Computed values

a (11-20)-oriented ordered Ga0.2Al0.8Sb surface (R3m) (8.7 Å thin film) was studied in DFT-PBEsol, where its E_vac − E_CBM equals 4.21 eV.

A neutral Te vacancy (next to 3 Nb) in TaNbTe4 (P-6m2) (24-atom cell, from the pure elements) was studied in DFT (LDA) (remark: doubtful: it includes the strain energy of another functional's geometry), where its formation enthalpy equals 2.16 eV.

A 2D sheet of Sb2Se3 was studied in PBE+D3(BJ), where its valence band maximum below the vacuum level equals 5.38 eV.

a (001)-oriented pyrite-type PdSb2 surface (12.9 Å thin film) was studied in rev-vdW-DF2, where its vacuum work function equals 4.65 eV.

Within PW91, a (11-20)-oriented Ti2ZrC surface (P6_3/mmc) (7.6 Å thin film) is found to have a D(E) averaged from about 0.2 eV below to about 0.2 eV above E_F of 0.938 states/eV per atom.

SrHfO3 (P4/mbm) was studied in DFT-r2SCAN, where its atomic volume equals 13.7 Å³ per atom.

Sb substituting for Se in Mg2Zn2S3Se (P3m1) (under +1.6% of biaxial strain in the (0001) plane (on the ordered crystal's own axes), 1 in 4) was studied in DFT-HSE06, where its calculated highest occupied to lowest unoccupied eigenvalue gap equals 0.000 eV.

Within rigid-ion Morse (force field), SnSi2O6 (C2) is found to have an atomic volume of 14.8 Å³ per atom.

A 2D sheet of 2H-PbI2 (2-layer) was studied in rVV10, where its valence band maximum below the vacuum level equals 6.33 eV.

Within PET-OMat-S (machine-learned potential), NiPdPtCo (P4mm) (remark: without LO-TO splitting) is found to have a highest optical phonon frequency at Γ of 229 cm⁻¹.

a (11-20)-oriented ZnBeSe2 surface (P3m1) (3.9 Å thin film) was studied in HSE06@PBE, where its calculated energy band gap equals 4.25 eV.

GaAl2PAs2 (P1) was studied in DFT-r2SCAN (remark: doubtful: it includes the strain energy of another functional's geometry), where its mixing enthalpy with respect to P3m1 Ga3PAs2 and P3m1 Al3PAs2 equals 2.544 meV/atom.

a (010)-oriented ordered WSi1.5Ge0.5 surface (Amm2) (6.9 Å thin film) was studied in DFT-r2SCAN, where its vacuum work function equals 4.33 eV.

Within DFT-PBE, a 2D sheet of Sn3S2Se4 (C2/m) (1L) is found to have an E_vac − E_CBM of 5.01 eV.

Within DFT-PBEsol, a neutral selenium-site vacancy (V_Se) (next to 1 Mg and 3 Zn) in ordered Mg0.5Zn0.5Se (P3m1) (vs. pure elements, 36 atoms/cell) (remark: doubtful: it includes the strain energy of another functional's geometry) is found to have a formation enthalpy of 4.08 eV.

Within PBE+D3(BJ), a sheet of Ga2TeSe (P63mc) (4 layers) is found to have a cleavage energy of 0.32 J/m^2.

Within HSE06@PBE, a 2D sheet of ordered SnS1.5Se0.5 (Pmc2_1) (1L) (remark: doubtful) is found to have a valence band maximum below the vacuum level of 6.72 eV.

Within DFT-PBEsol, Si substituting for In (site 1 of 2) in CuIn2Te4 (I-4) (1 in 10) (remark: doubtful) is found to have a D(E) averaged from about 0.4 eV below to about 0.4 eV above E_F of 0.386 states/eV per atom.

a (110)-oriented Fe3Co surface (P4/mmm) (4.0 Å thin film) was studied in DFT-PBEsol, where its γ_surf equals 2.72 J/m^2.

A 2D sheet of GeBiSbTe4 was studied in DFT-PBEsol (remark: doubtful), where its valence band maximum below the vacuum level equals 5.15 eV.

ordered AlP0.375As0.625 (Cm) was studied in DFT-PBE, where its a-axis length equals 26.20 angstrom, its b-axis lattice constant equals 3.998 angstrom and its c-axis length equals 6.917 angstrom.

Within DFT-PBEsol, a (010)-oriented AlGaInP3 surface (Cm) (3.9 Å thin film) is found to have a γ_surf of 0.68 J/m^2.

A neutral sulfur-site vacancy (V_S) (site 4 of 4) in ordered Mo0.25W0.75S2 (Imm2) (24-atom simulation cell) was studied in HSE06@PBE, where its calculated largest gap near E_F equals 0.874 eV and its calculated highest occupied to lowest unoccupied eigenvalue gap equals 0.874 eV. In experiments on Mo0.25W0.75S2 (alloy, P63/mmc), the band gap is 2.27 eV (1 layer, 300 K, scanning tunnelling spectroscopy).

Within DFT-PBEsol, NbS2 (P42/mnm) is found to have an E_f of -0.97 eV/atom. In experiments on NbS2 (phase not stated), the formation enthalpy is -356 kJ/mol (298.15 K).